Q: What does GW (G0W0@HSE06) give for AlN (space group F-43m) (-3% uniaxial strain along [110])?
A: The theoretical smallest direct gap is 6.429 eV.
In experiments on AlN (F-43m), the smallest direct gap is 5.93 eV (film, spectroscopic ellipsometry).

Q: What does B1WC give for AsRhTi (space group F-43m, cubic) (uniaxially strained by +1% along [111])?
A: The theoretical smallest direct gap is 2.568 eV.

Q: What does r²SCAN0 give for In2SeS (space group Cm)?
A: The theoretical smallest direct gap is 3.006 eV.

Q: What does HSE give for Mg2S3Te2Zn3 (space group R3m, rhombohedral) (at the lattice parameters of Cd2Zn3S3Te2)?
A: The theoretical smallest direct gap is 1.193 eV.

Task: estimate the HSE result for BaO4Pb3 (space group I4mm, tetragonal).
Answer: theoretical smallest direct gap 3.328 eV

Q: What does HSE give for cubic antiperovskite Mg3NSb?
A: The theoretical smallest direct gap is 1.601 eV.
Experimentally, Mg3NSb (Pm-3m) has a smallest direct gap of 1.3 eV (film, 295 K, optical absorption onset).

Q: What does MN15 give for AlB2N3 (space group Imm2, orthorhombic)?
A: The theoretical smallest direct gap is 6.497 eV.

Task: estimate the PBE0 result for Zn2GeO4 (space group Cmmm).
Answer: theoretical smallest direct gap 3.788 eV
In the lab, Zn2GeO4 (R-3) shows a band gap of 4.4 eV (powder, diffuse reflectance).

Task: estimate the HSE12+SOC result for α-PbO2 (space group Pbcn).
Answer: theoretical smallest direct gap 0.837 eV

Q: What does optB88-vdW give for BaHBrCl (space group Pm) (at 2 GPa)?
A: The theoretical smallest direct gap is 5.214 eV.

Q: What does GGA-PBEsol give for BaO6SeSn (space group P312, trigonal)?
A: The theoretical smallest direct gap is 2.499 eV.

Task: estimate the HSE result for CsO8P2Rb2Sc (space group P-3m1, trigonal).
Answer: theoretical smallest direct gap 6.294 eV

Task: estimate the r²SCAN+rVV10 result for HgSTe3Zn3 (space group Amm2, orthorhombic).
Answer: theoretical smallest direct gap 0.500 eV

Task: estimate the B1WC result for Ba4SSe3 (space group Cmmm, orthorhombic) (under biaxial strain of +2.4% in the (100) plane, other dimensions fixed).
Answer: theoretical smallest direct gap 2.953 eV

Task: estimate the sX-LDA result for Al2As5In3 (space group Imm2, orthorhombic) (at the lattice parameters of In3Al2P5).
Answer: theoretical smallest direct gap 1.569 eV

Q: What does r²SCAN give for RhTeY (space group F-43m, cubic)?
A: The theoretical smallest direct gap is 0.585 eV.

Task: estimate the DD-r²SCANH result for ZrPtGe (space group F-43m).
Answer: theoretical smallest direct gap 2.427 eV

Q: What does PBE0-1/3 give for Ag2HgS3SeSn (space group Cm, monoclinic) (uniaxially strained by -1% along [010])?
A: The theoretical smallest direct gap is 2.006 eV.

Q: What does HSE give for BaTe3 (space group P-421m, tetragonal) (remark: doubtful: the result may owe much to the strain of another method's geometry)?
A: The theoretical smallest direct gap is 1.225 eV.

Task: estimate the CAM-B3LYP result for BiIn4Sb3 (space group P-43m, cubic).
Answer: theoretical smallest direct gap 1.611 eV

Task: estimate the HSE result for Pb2SSe2Sn (space group P-3m1, trigonal).
Answer: theoretical smallest direct gap 0.424 eV

Q: What does revM11 give for CdInSbSe (space group R3m)?
A: The theoretical smallest direct gap is 4.364 eV.

Q: What does r²SCAN give for S2SeTe2Zn5 (space group R3m, rhombohedral)?
A: The theoretical smallest direct gap is 0.855 eV.

Q: What does evGW@r²SCAN give for La2NiO6Zn (space group R-3, rhombohedral) (at the lattice parameters of La2ZnPtO6)?
A: The theoretical smallest direct gap is 3.010 eV.

Q: What does HSE12 give for Al4As4InSb (space group Imm2, orthorhombic)?
A: The theoretical smallest direct gap is 1.892 eV.

Task: estimate the HSE result for O2Ti (space group P3221, trigonal).
Answer: theoretical smallest direct gap 5.150 eV
In experiments on O2Ti (anatase, I41/amd), the smallest direct gap is 3.5 eV.

Q: What does HSE give for Ga2Se2Te (space group I41md, tetragonal) (uniaxial strain ∥ [001]: +1%, transverse dimensions constant)?
A: The theoretical smallest direct gap is 2.616 eV, the energy relative to the unstrained cell is 0.386 meV/atom and the uniaxial stress, positive in tension is 0.416 GPa.

Q: What does HSE give for Al2InN6Sc3 (space group P-3m1, trigonal) (at the lattice parameters of Sc3GaAl2N6)?
A: The theoretical smallest direct gap is 3.274 eV.

Q: What does HSE give for CsHgKSe2 (space group I-4m2, tetragonal)?
A: The theoretical smallest direct gap is 0.951 eV.

Task: estimate the HSE result for Hg3MgO4 (space group Cmcm, orthorhombic).
Answer: theoretical smallest direct gap 1.646 eV

Q: What does DD-r²SCANH give for KO2Rh (space group Fd-3m, cubic)?
A: The theoretical smallest direct gap is 3.088 eV.

Task: estimate the GGA-PBEsol result for K2NaLuF6 (space group I4/m) (on the lattice of Rb2NaLuF6).
Answer: theoretical smallest direct gap 5.531 eV